1. half-Heusler HfRhBi: r2SCAN+rVV10 density 12.69 g/cm³, energy above competing phases -113 meV/atom, cohesive energy 5.76 eV/atom
2. CaBiF7 [P21/m]: DFT-r2SCAN density 4.46 g/cm³, energy above competing phases 18 meV/atom, cohesive energy 3.90 eV/atom
3. calcium gallium silicide (Ca₂GaSi) [Amm2, #38]: DFT-r2SCAN formation energy -0.6 eV/atom
4. K-Ca-Bi compound KCaBi [Pnma, #62]: mBJ calculated excess of the least direct gap over the band gap in mBJ 0.00 eV
5. K2MgCl4 [I4/mmm]: DFT-HSE06 calculated least direct gap 6.52 eV
6. MnInO3 [R3]: r2SCAN+U largest atomic moment 4.16 μB, magnetisation 0.81 T, lead of parallel spins over the best other order 4 meV per magnetic atom [measured: MnInO3 (hexagonal manganite, P63cm): ordered moment 3.25 μB (for Mn, 1.5 K, neutron powder diffraction)]
7. CrSCl [Pbcm]: r2SCAN+rVV10 density 3.44 g/cm³, cohesive energy 3.93 eV/atom
8. Al(SO4)F [Pnna]: DFT-HSE06 calculated least direct gap 8.54 eV, density 2.52 g/cm³, energy above competing phases -4 meV/atom
9. RbMnF₃ (rubidium manganese fluoride) [P6₃/mmc, #194]: r2SCAN+U magnetic moment 0.0 μB/atom
10. RbGeF3 [R3c]: DFT-r2SCAN density 3.54 g/cm³, energy above competing phases 97 meV/atom, cohesive energy 4.06 eV/atom
11. PdCl₃ (palladium trichloride) [C2/c, #15]: r2SCAN+rVV10 volume 22 Å³/atom
12. BaTe [Pm-3m]: DFT-r2SCAN volume 38 Å³/atom [measured: BaTe (Fm-3m): volume 42.62 Å³/atom (diffraction)]
13. scheelite-type sodium periodate: DFT-PBE calculated least direct gap 1.97 eV
14. MgZn2P2 [Ibca]: DFT-r2SCAN density 3.75 g/cm³, energy above competing phases 57 meV/atom, cohesive energy 2.71 eV/atom
15. Y3MnNi8 [R-3m]: DFT-r2SCAN spin polarisation of the current, negative for the minority spin 21 %
16. Tl₂Lu₃AsSe₄ [R3̄m, #166]: r2SCAN+rVV10 volume 27 Å³/atom
17. RaMnO(BO₃) [P2₁/m, #11]: r2SCAN+U+rVV10 formation energy -2.6 eV/atom
18. YNbO₄ (yttrium niobate) [P2/c, #13]: DFT-PBEsol magnetic moment 0.0 μB/atom
19. Eu-Th-Ir compound EuThIr₄ [F4̄3m, #216]: DFT-r2SCAN (remark: the magnetic order is undecided) largest atomic moment 6.70 μB, magnetisation 0.71 T, size of the spin polarisation at Fermi level 55 %, lead of parallel spins over the best other order 3 meV per magnetic atom
20. platinum silicide (Pt₅Si₂) [R3̄m, #166]: DFT-r2SCAN formation energy -0.7 eV/atom
21. AlPS4 [P-42c]: DFT-HSE06 calculated least direct gap 4.11 eV
22. MgCdCr4O8 [F-43m]: r2SCAN+U calculated least direct gap 2.90 eV
23. Li-Ir compound LiIr [P6̄m2, #187]: DFT-PBE calculated band gap 0.0 eV
24. Lu-Rh-Ag-Sn compound Lu₃RhAg₂Sn₃ [P6̄2m, #189]: DFT-r2SCAN shear modulus 51 GPa, Young's modulus 131 GPa
25. cesium tantalum tin arsenide (Cs₃TaSnAs₄) [C222, #21]: DFT-r2SCAN formation energy -0.5 eV/atom
26. bilayer nickelate La326: DFT-r2SCAN density 6.90 g/cm³, energy above competing phases 53 meV/atom, cohesive energy 6.25 eV/atom, states at Fermi level 0.14 per eV per atom
27. half-Heusler titanium nickel tin: derived from r2SCAN and from the RPA on formation and cohesion (on PBE's orbitals) correction by the RPA to the formation energy -0.01 eV per atom
28. rubidium iron chloride (Rb₂FeCl₆) [I4/mmm, #139]: DFT-PBE volume 29 Å³/atom
29. cubic Laves phase SmRh₂: DFT-PBE shear modulus 58 GPa, Young's modulus 153 GPa
30. yttrium platinum arsenide (Y₇Pt₈As₅) [P4/mmm, #123]: DFT-r2SCAN calculated band gap 0.0 eV
31. U-Co compound UCo₃ [Pm3̄m, #221]: DFT-r2SCAN density 13.17 g/cm³, energy above competing phases -6 meV/atom, cohesive energy 4.99 eV/atom, states at Fermi level 0.47 per eV per atom
32. zirconium copper antimonide (Zr₂CuSb₃) [P4̄m2, #115], compare: mixture: DFT-PBE volume in PBE 22.32 Å³ per atom, formation energy in PBE -0.471 eV per atom [measured: volume 22.51 Å³/atom (diffraction)]